HSE predicts that Ti2MoGe6 (space group C222, #21) has an average DOS within approximately ±0.4 eV of the Fermi level of 0.272 states/eV per atom. vdW-DF2 gives VW3Pd2 (space group P4mm, #99) an average DOS within approximately ±0.4 eV of the Fermi level of 0.871 states/eV per atom. GGA-PBEsol gives Sc3AsS (space group P21/m) an average DOS within approximately ±0.4 eV of the Fermi level of 0.710 states/eV per atom. HSE predicts that P on the Se site (3-fold site) in Co4InSe8 (space group I-4m2, #119) (1 out of 16) has an average DOS within approximately ±0.4 eV of the Fermi level of 0.213 states/eV per atom. r²SCAN+rVV10 predicts that Co on the Ru site (next to 4 Al and 4 Ti) in Ti2Ru3IrAl2 (space group P4/mmm, #123) (1 out of 12) has an average DOS within approximately ±0.4 eV of the Fermi level of 0.264 states/eV per atom. HSE predicts that Mg8YAg4 (space group C2/m) has an average DOS within approximately ±0.4 eV of the Fermi level of 0.421 states/eV per atom. rev-vdW-DF2 gives Cr substituting for Fe in Co2FeSi (space group Fm-3m) (1 in 8) an average DOS within approximately ±0.4 eV of the Fermi level of 1.077 states/eV per atom, a spin polarization near EF of -59.76 %, a cell spin magnetic moment of 41.73 μB and a largest single-site spin moment (m_max) of 2.689 μB. DFT-LDA gives Sr2Pt3Sn (space group R-3m, #166) an average DOS within approximately ±0.4 eV of the Fermi level of 0.456 states/eV per atom. GGA-PBEsol gives Cd on the Ca site in Sr3Ca2Al5Sn (space group P-6m2, #187) (25% Cd substitution) an average DOS within approximately ±0.4 eV of the Fermi level of 0.462 states/eV per atom. TM predicts that In2AlTe4 (space group I-42m, #121) has an average DOS within approximately ±0.4 eV of the Fermi level of 0.327 states/eV per atom. GGA-PBEsol predicts that MoPt4 (space group I4/m, #87) has an average DOS within approximately ±0.4 eV of the Fermi level of 0.884 states/eV per atom. MS0 predicts that L12 Pt3Al has an average DOS within approximately ±0.4 eV of the Fermi level of 0.525 states/eV per atom. DFT-LDA predicts that Ti3B2 (space group P4/mbm, #127) has an average DOS within approximately ±0.4 eV of the Fermi level of 0.974 states/eV per atom. HSE03 gives NiHfP2 (space group P4/nmm, #129) (remark: doubtful: the average over energy may be far from the value at the Fermi level itself, and can even change the other way) an average DOS within approximately ±0.4 eV of the Fermi level of 0.290 states/eV per atom. HSE gives Ti4In2C (space group I41/amd, #141) an average DOS within approximately ±0.4 eV of the Fermi level of 0.556 states/eV per atom. r²SCAN gives KBa3Nb4O12 (space group P4/mmm, #123) an average DOS within approximately ±0.4 eV of the Fermi level of 0.230 states/eV per atom. HSE gives a neutral Fe monovacancy in FeAlSi (space group I4mm, #107) (cell size N_atoms = 27) an average DOS within approximately ±0.4 eV of the Fermi level of 0.158 states/eV per atom, a spin polarization near EF of 55.36 %, a cell spin magnetic moment of 8.891 μB and a largest single-site spin moment (m_max) of 1.660 μB. Experiment gives CoPd (alloy, Fm-3m) an ordered moment of 2 μB (for Co, neutron diffuse scattering). DFT-LDA gives CoPd (space group P-6m2) an average DOS within approximately ±0.4 eV of the Fermi level of 1.133 states/eV per atom, a spin polarization near EF of -70.98 %, a largest single-site spin moment (m_max) of 1.863 μB, a MAE (positive for easy axis) of 0.145 meV atom⁻¹, a MAE density (easy axis if positive) of 1.827 MJ/m³ and an atomic orbital magnetic moment (most magnetic element) of 0.107 μB. DFT-LDA gives Li on the Mg site (next to 1 Cu, 9 Mg and 2 Y) in Mg11YCu (space group C2/m, #12) (2.27% Li substitution) (remark: doubtful) an average DOS within approximately ±0.4 eV of the Fermi level of 0.503 states/eV per atom. GGA-PBEsol gives HfGaTl2 (space group Fmmm) an average DOS within approximately ±0.4 eV of the Fermi level of 0.370 states/eV per atom. HSE12s gives Ti2TaNi2Al5 (space group P4/mbm, #127) an average DOS within approximately ±0.4 eV of the Fermi level of 0.459 states/eV per atom. r²SCAN+D3(BJ) predicts that a neutral Si monovacancy (6-fold site) in Sc2Cu2Si3 (space group P21/m, #11) (cell size N_atoms = 28) has an average DOS within approximately ±0.4 eV of the Fermi level of 0.317 states/eV per atom. r²SCAN gives Pb on the In site in Mg3Au2In (space group Pmc21, #26) (1 out of 4) an average DOS within approximately ±0.4 eV of the Fermi level of 0.285 states/eV per atom. r²SCAN gives a neutral Ga vacancy in Ba8ZnGa2 (space group P-1) (33-atom cell) an average DOS within approximately ±0.4 eV of the Fermi level of 1.016 states/eV per atom.